Crystal; Symmetry; Case; Functional; Result; observed
Sn₂TiS₃Se₃; P3m1, no. 156; external pressure of 1 GPa; N12-SX; computed minimum direct band gap 1.081 eV; -
LaYMo₂N₆; Amm2, no. 38; -; PBEsol; computed minimum direct band gap 1.022 eV; -
InAl₃Sb₄; I4̄2m, no. 121; -; DD-r²SCANH; computed minimum direct band gap 1.846 eV; -
Ca₄S₃Se; P4/mmm, no. 123; external pressure of 0.5 GPa; LDA (VWN); computed minimum direct band gap 2.020 eV; -
RbAgZnS₂; C2/c, no. 15; -; r²SCAN; computed minimum direct band gap 1.611 eV; RbAgZnS2 (alloy, I4/mmm): band gap 2.05 eV (UV-vis diffuse reflectance)
Cd2HgZnS4; R3m; +3% uniaxial strain along [1-100]; DSH+SOC; computed minimum direct band gap 1.865 eV; -
lead hafnium oxide (PbHfO₃); R3m, no. 160; -; HSE06; computed minimum direct band gap 4.094 eV; PbHfO3 (perovskite, Pbam): band gap 3.4 eV (optical measurement)
FrRbTiCl6; F-43m; -; EV93; computed minimum direct band gap 2.450 eV; -
As4Se5; P21/m; -; HSE06+D3(BJ); "computed minimum direct band gap 2.005 eV; hole effective mass (harmonic mean over directions) 0.666 m_e"; -
silver aluminum diselenide (AgAlSe₂); R3̄m, no. 166; -; HISS; computed minimum direct band gap 2.661 eV; AgAlSe2 (I-42d): band gap 2.7 eV (powder, diffuse reflectance)
Ge₂Si; Imm2, no. 44; -; HSE06; computed minimum direct band gap 1.676 eV; -
K₂AgF₃; Immm, no. 71; -; HSE06; computed minimum direct band gap 4.247 eV; -
Ta₂WO₈; Cm, no. 8; ε_biax = +2.25% in the (001) plane; HSE06; "computed minimum direct band gap 3.245 eV; E_strained − E_unstrained 23.01 meV per atom; mean in-plane stress σ_∥ (positive = tensile) 11.74 GPa"; -
MgZn₃SeTe₃; R3m, no. 160; -; HSE06; computed minimum direct band gap 2.311 eV; -
Mg₂CdZnTe₄; Amm2, no. 38; -; DD-RSH-CAM; computed minimum direct band gap 2.731 eV; -
Ca2In2S5; P-3m1; +0.8% biaxial strain in the (0001) plane; HSE06+D3; "computed minimum direct band gap 1.641 eV; E_strained − E_unstrained 0.979 meV per atom; mean in-plane stress σ_∥ (positive = tensile) 0.794 GPa"; -